With PBE, we obtain for AlZnScC2 in P-4m2 a theoretical bandgap of 0.63 eV. Calculations on KBiSn2O6 in Amm2 (+2% uniaxial strain along [010]) with r2SCAN+rVV10 yield a theoretical bandgap of 1.41 eV. Calculations on alpha-GaPO4 in P3121 (+3.6% biaxial strain in the (0001) plane, other dimensions held) with HSE06@PBE yield a theoretical bandgap of 6.63 eV. In experiments on unstrained GaPO4 (P3121), the band gap is 7.1 eV. With PBEsol, we obtain for ordered AlAs0.25Sb0.75 in P-43m a theoretical bandgap of 0.75 eV. With HSE06@PBE, we obtain for BiMgKH6 in P3m1 a theoretical bandgap of 3.39 eV. Calculations on HfGeO4 in P321 (at 0.5 GPa) with SCAN yield a theoretical bandgap of 4.53 eV. With revTPSS, we obtain for TaSi4C5 in P3m1 a theoretical bandgap of 0.00 eV. Calculations on Nb4CN3 in Fmm2 with PBE yield a theoretical bandgap of 0.00 eV. Calculations on VTaO5 in Cmcm with HSE06 yield a theoretical bandgap of 2.17 eV. Calculations on MgCdZn4S6 in R3m with LDA yield a theoretical bandgap of 1.61 eV. Calculations on IrBa2O4 in I4/mmm with LDA yield a theoretical bandgap of 0.00 eV. In experiments on IrBa2O4 (I4/mmm), the band gap is 0.11 eV (film, 295 K, optical absorption edge). Calculations on WHf2SiO8 in P3m1 with LAK yield a theoretical bandgap of 0.00 eV. Calculations on ordered Mg0.5Zn0.5GeO3 in R3 (on the lattice of MgZnSn2O6) with PBEsol yield a theoretical bandgap of 1.76 eV. Calculations on InGa2AlO6 in R3 (+2% uniaxial strain along [0001], other dimensions held) with HSE06@PBE yield a theoretical bandgap of 3.86 eV. Calculations on InSc5N6 in Cmmm with r2SCAN0 yield a theoretical bandgap of 2.45 eV. With HSE06@PBE, we obtain for Al2YLaO6 in R32 (+1.6% biaxial strain in the (0001) plane) a theoretical bandgap of 6.72 eV. With vdW-DF, we obtain for CuRu7 in P4/mmm a theoretical bandgap of 0.00 eV. With PBEsol, we obtain for ordered Sn0.25Si0.75 in P3m1 (+1.6% uniaxial strain along [11-20], other dimensions held) a theoretical bandgap of 0.00 eV. Calculations on ordered Ga1.5Al1.5N2As in Pmm2 (-1% uniaxial strain along [010]) with MS2 yield a theoretical bandgap of 0.00 eV. With PBE0@PBE, we obtain for CsBrF6 in R-3 (-2.25% uniaxial strain along [0001]) a theoretical bandgap of 6.14 eV. With r2SCAN+D3(BJ), we obtain for HgCd2S2Se in P3m1 (on the lattice of HgZn2S2Se) a theoretical bandgap of 0.85 eV. Calculations on In2Ca3N4 in C2/c with HSE06@PBE yield a theoretical bandgap of 1.78 eV. Calculations on ordered CdSe0.5Te0.5 in P3m1 with PBE0 yield a theoretical bandgap of 1.48 eV. Calculations on TiVO4 in Pmn21 (+1% biaxial strain in the (001) plane) with PBE yield a theoretical bandgap of 0.00 eV. Calculations on BiCs2AsO4 in C2 (on the lattice of Cs2BiSbO4) with PBE+U yield a theoretical bandgap of 2.27 eV. With r2SCAN+SOC, we obtain for BiSbO4 in Cmmm (-0.8% biaxial strain in the (001) plane) a theoretical bandgap of 1.10 eV. Calculations on BaPbSn2O6 in Amm2 (-4.5% biaxial strain in the (100) plane) with GW (G0W0 from PBE) yield a theoretical bandgap of 3.24 eV. With r2SCANh, we obtain for CdHg4S5 in I-4m2 a theoretical bandgap of 0.43 eV. Calculations on AuPtBa2As2 in P-6m2 (+1.5% biaxial strain in the (11-20) plane, other dimensions held) with PBE yield a theoretical bandgap of 0.00 eV. Calculations on C11b NbSi2 in I4/mmm with vdW-DF-cx yield a theoretical bandgap of 0.00 eV. In experiments on NbSi2 (phase not stated), the band gap is 0 eV (metallic, no gap). Calculations on vacancy-ordered double perovskite SnK2Br6 in Fm-3m with HSE06 yield a theoretical bandgap of 2.23 eV. Calculations on SnZnO2 in Imma (at 6 GPa) with PBE yield a theoretical bandgap of 1.02 eV.